Calculated properties

Calculations on trigonal ordered GaP0.5As0.5 (space group P3m1) (-3% isotropic strain within the (0001) plane) with PBEsol yield a volume of 20.3 Å³/atom.
Calculations on rhombohedral Li2TaVO6 (space group R-3) with r²SCAN yield a volume of 9.8 Å³/atom.
Calculations on Sc4YN5 (space group R-3m) with SevenNet-l3i5+D3(BJ) (machine-learned potential) yield a volume of 11.8 Å³/atom.
With rev-vdW-DF2, we obtain for trigonal InBiS2 (space group P3m1) a volume of 36.8 Å³/atom.
Experimentally, CuZn (Pm-3m) has a volume of 12.77 Å³/atom (diffraction). Calculations on beta-brass (CuZn) with CHGNet 0.3.0 (machine-learned potential) yield a volume of 13.0 Å³/atom.
Experiment gives InN (P63mc) a volume of 15.39 Å³/atom (diffraction). With r²SCAN, we obtain for rocksalt indium nitride a volume of 12.7 Å³/atom.
Calculations on tetragonal ScPb2TaO6 (space group P4/mmm) (initial symmetry P4/mmm) with WC yield a volume of 13.3 Å³/atom.
Calculations on monoclinic GaAlSe3 (space group C2/m) with MACE-MPA-0+D3(BJ) (machine-learned potential) yield a volume of 22.1 Å³/atom.
Calculations on trigonal molybdenum sulfide selenide (space group P-3m1) (uniaxial [11-20] strain of -1%) with PET-MAD-S 1.6+D3(BJ) (machine-learned potential) yield a volume of 19.0 Å³/atom.
With LDA, we obtain for ReIrCu2N6 (space group R-3) a volume of 9.9 Å³/atom.
With RPBE, we obtain for tetragonal LaFe2Si2 (space group I4/mmm) a volume of 16.6 Å³/atom.
With PET-OMat-S (machine-learned potential), we obtain for orthorhombic Hf3TaSi8 (space group C222) a volume of 15.8 Å³/atom.
In experiments on Rh (Fm-3m) at ambient pressure, the volume is 13.75 Å³/atom (diffraction). With GFN1-xTB (tight binding), we obtain for fcc rhodium (under an applied pressure of 3 GPa) a volume of 14.0 Å³/atom.
With PBE, we obtain for hexagonal IrBC (space group P63mc) (remark: doubtful) a volume of 12.8 Å³/atom.
As measured, unstrained SrRuO3 (Pnma) has a volume of 12.08 Å³/atom (diffraction). Calculations on orthorhombic perovskite SRO (+1.2% isotropic strain within the (100) plane) with PBEsol yield a volume of 12.0 Å³/atom.
With MACE-MPA-0+D3(BJ) (machine-learned potential), we obtain for monoclinic ordered MoS0.25Se0.25Te1.5 (space group Pm) (uniaxial [010] strain of -0.5%) a volume of 23.2 Å³/atom.